In the lab, PbF2 (Fm-3m) shows a zone-centre TO phonon of 102 cm⁻¹ (fluorite, infrared-active F1u mode). Within r2SCAN-L, PbF2 (lead fluoride) (Fm-3m, no. 225) is found to have a νTO(Γ) of 102 cm-1.
Experiment gives RbI (Fm-3m) a bulk modulus of 10.5 GPa (rock-salt). Within PET-MAD, Reuss's bound at 300 K, on a structure that the potential relaxed and DFT didn't, NaCl-type RbI is found to have a bulk modulus B of 9 GPa.
As measured, AlP (F-43m) has a bulk modulus of 95 GPa. Within AM05, B3 AlP is found to have a bulk modulus B of 85 GPa.
Measurements on BaDy2CuO5 (Pnma) find a static permittivity of 14.9 (ceramic, microwave frequency). Within r2SCAN+D3, with PBEsol+U's ε∞, BaDy2CuO5 (Pnma) is found to have a low-frequency dielectric constant of 18.
Experimentally, PbMoO4 (I41/a) has a shear modulus of 25.05 GPa (298 K, Hill average from single-crystal elastic constants, ultrasonic pulse), a Young's modulus of 66 GPa, a Poisson's ratio of 0.35, a C11 of 108 GPa (single crystal, 293 K), a C12 of 63.2 GPa (experiment of Gabrielyan 1975) and a C13 of 50.7 GPa (experiment of Gabrielyan 1975). wulfenite (PbMoO4) (I41/a, no. 88) was studied in BLYP, where its polycrystalline shear modulus G equals 20.1 GPa, its polycrystalline Young's modulus E equals 54.4 GPa, its isotropic Poisson's ratio equals 0.349, its elastic constant C11 equals 89.3 GPa, its elastic constant C12 equals 53.9 GPa and its elastic constant C13 equals 45.0 GPa.
Measurements on DyVO4 (I41/amd) find a band gap of 3.72 eV (powder, diffuse reflectance). Within r2SCANh, zircon-type DyVO4 (r²SCAN-relaxed geometry) (remark: 4f levels left out) is found to have a theoretical band-gap energy of 4.2 eV.
Experiment gives GaP (F-43m) an electronic permittivity of 9.1 (cubic). zinc-blende GaP (at the r2SCAN+rVV10 geometry) was studied in r²SCAN, where its optical dielectric constant equals 9.32.
As measured, GaTe (C2/m) has a = 17.404, b = 4.077, c = 10.456 Å (on the paper's own axes). Within AM05, m-GaTe (remark: it relaxed far from the starting structure) is found to have a lattice parameter a of 22.877 Å, a b of 4.078 Å, a c of 13.137 Å and a lattice angle β of 123.04 deg.
Experimentally, Mn2Sb (P4/nmm) has a saturation moment per atom of 0.627 μB (0 K, absolute saturation). Within HSEsol, tetragonal Mn2Sb (P4/nmm) is found to have a magnetic moment per atom of 0.3 μB per atom.
As measured, InAs (F-43m) has a volume of 27.79 Å³/atom (diffraction). Within PBE+D3, zinc-blende InAs (F-43m, no. 216) is found to have an average volume per atom of 29 Å³ per atom.
Within MS2, FeGe(OH)6 (P1, no. 1) is found to have a magnetic moment per atom of 0.0 μB per atom.
L12 CoPt3 was studied in revPBE+D3, where its bulk modulus B equals 266 GPa.